AgRuH2Cl8 (#2) was studied in r²SCAN+rVV10, where its net magnetization equals 0.00 μB/atom.
Within r²SCAN+rVV10, C10H24Mn2O14 (#2) is found to have a net magnetization of 0.00 μB/atom.
gadolinium platinum aluminum silicide (GdPt2AlSi) (#129) was studied in DFT (r2SCAN), where its net magnetization equals 0.00 μB/atom.
Within DFT (r2SCAN), UCoGe (Pnma) is found to have a net magnetization of 0.38 μB/atom. Experiment gives it a saturation moment per atom of 0.01667 μB (orthorhombic TiNiSi-type, single crystal).
Within r²SCAN+rVV10, rubidium cerium telluride (RbCeTe2) (#166) is found to have a net magnetization of 0.00 μB/atom.
the Ba-Ca-Mg compound BaCaMg (#107) was studied in DFT (r2SCAN), where its net magnetization equals 0.04 μB/atom.
Within DFT (r2SCAN), V3PtC (Pm-3m) is found to have a net magnetization of 0.00 μB/atom.
Within r²SCAN+rVV10, C9H10Cl2CuN2 (#2) is found to have a net magnetization of 0.00 μB/atom.
Within DFT (r2SCAN), the Sc-Co-Rh compound Sc4CoRh (#15) is found to have a net magnetization of 0.00 μB/atom.
Within r²SCAN+U, Mg4Co5Te3O18 (C2/c) is found to have a net magnetization of 0.00 μB/atom.
Within r²SCAN+U+rVV10, potassium manganese tin chloride (KMnSn2Cl8) (#2) is found to have a net magnetization of 0.33 μB/atom.
Within DFT (r2SCAN), Ni2Pd5Pt2 (C2/m) is found to have a net magnetization of 0.48 μB/atom.
Within DFT (r2SCAN), strontium copper tantalum oxide (Sr2CuTaO6) (#225) is found to have a net magnetization of 0.00 μB/atom.
RbLaMnWO6 (#4) was studied in r²SCAN+U, where its net magnetization equals 0.00 μB/atom.
CaLaTiO4 (Aem2) was studied in r²SCAN+U, where its net magnetization equals 0.00 μB/atom.
Within DFT (r2SCAN), sodium cerium yttrium sulfide (Na3CeY2S6) (#12) is found to have a net magnetization of 0.08 μB/atom.